Computed values

## Ta2CSeS (Cm)
r2SCAN+rVV10 results
density of states within about 0.4 eV of the Fermi level: 0.216 states/eV per atom

## CaPd2Ag4 (I4/mmm)
DFT-r2SCAN results
density of states within about 0.2 eV of the Fermi level: 0.296 states/eV per atom

## Sn2Ge2Se3Te (Pm), +3% uniaxial strain along [010]
rVV10 results
energy relative to the unstrained cell: 2.978 meV/atom
uniaxial stress, positive in tension: 1.105 GPa

## Ta4Au (Fmmm), -3% biaxial strain in the (010) plane, other dimensions held
EAM (force field) results
remark: doubtful: it relaxed to a cell whose proportions differ from the given one's by over 8%
lowest optical phonon at the zone centre (negative if imaginary): 20.78 cm⁻¹

## BaPd2Ga (R-3m)
DFT-PBEsol results
volume: 22.8 Å³ per atom

## RbKNa2Se2 (P4mm)
DFT-HSE06 results
theoretical smallest direct gap: 2.968 eV

## CdIn2GeSb2As2 (Fmm2)
DFT-PBEsol results
shear modulus (Hill average): 22.85 GPa
Young's modulus (Hill average): 59.52 GPa
highest zone-centre vibration of the computed cell: 229.9 cm⁻¹
energy of mixing from CdIn2GeAs4 and CdIn2GeSb4 in the I-42m structure: 21.61 meV/atom
Poisson's ratio (Hill average): 0.302
longitudinal speed of sound in a polycrystal: 3.774 km/s

## InAlSTe (Pm), -0.5% biaxial strain in the (001) plane
DFT-PBEsol results
energy relative to the unstrained cell: 0.196 meV/atom
mean in-plane stress, positive in tension: -0.243 GPa

## Sr3Al2As4 (C2/c), +1.5% biaxial strain in the (100) plane
DFT-r2SCAN results
remark: without LO-TO splitting
top optical phonon: 340 cm⁻¹

## fcc platinum
LAK results
volume: 16.1 Å³ per atom
experiment: volume = 15.09 Å³/atom (diffraction)

## Cs2AgRhCl6 (P-3m1)
DFT-PBEsol results
remark: without LO-TO splitting
top optical phonon: 314 cm⁻¹

## FrScTe2 (P63/mmc)
DFT-PBEsol results
remark: doubtful
static permittivity: 16.7